Calculated properties

crystal  space group  case  theory  remark  result  measured
IrAl₅  I4/mcm  -  GGA-PBEsol  -  formation energy -0.44 eV atom⁻¹  -
TaNi5  P-62m  -  GGA-PBEsol  -  cell volume per atom 11.4 Å³ per atom  -
BiSbTe₅  Cm  -  rev-vdW-DF2  -  formation energy 0.00 eV atom⁻¹  -
MnCo2Ga3  P4/mmm  -3.6% biaxial strain in the (110) plane, other dimensions held  r2SCAN+rVV10  -  N(E) within ~0.2 eV of EF 0.349 states/eV per atom; near-EF spin polarization -9.93 %; largest on-site spin moment 2.841 μB; E_strain 37.26 meV per atom; average in-plane normal stress (+ tensile, − compressive) -15.07 GPa  -
PdSe2  P21/c  +2% biaxial strain in the (001) plane  LDA  without LO-TO splitting  maximum zone-center phonon frequency (no LO-TO splitting) 238 cm⁻¹  unstrained PdSe2 (orthorhombic puckered pentagonal layered, Pbca): highest zone-centre phonon = 271.5 cm⁻¹ (300 K, Raman)
In₂HfBr₆  C2/m  -  GGA-PBEsol  -  relative permittivity εr (electronic contribution, averaged over directions) 5.143; zero-frequency electronic refractive index (directional average) 2.268  -
Pd₅Al₃  Cmmm  at the lattice parameters of Ni₅Al₃  GGA-PBEsol  -  N(E) within ~0.2 eV of EF 0.273 states/eV per atom  -
MgGeF₆  Fm3̄m  -  r²SCAN  without LO-TO splitting  maximum zone-center phonon frequency (no LO-TO splitting) 705 cm⁻¹  -
AlScZr₂  P4mm  -  MS0  -  N(E) within ~0.2 eV of EF 0.856 states/eV per atom; average band velocity magnitude at EF 2.965 10⁵ m/s  -
Ba₂HgO₃  R3̄m  -  r²SCAN  -  orientationally averaged effective hole mass (harmonic average) 1.889 m0  -
Hf₄RhIn  P4/mmm  biaxially strained by -1.2% in the (001) plane  PET-OMAD-S (machine-learned potential)  -  minimum optical phonon frequency ω_min at the Γ point (imaginary modes negative) 54.84 cm⁻¹  -
HfMnGe  P-62m  -  vdW-DF-cx  -  magnetization M 0.83 μ_B/atom  -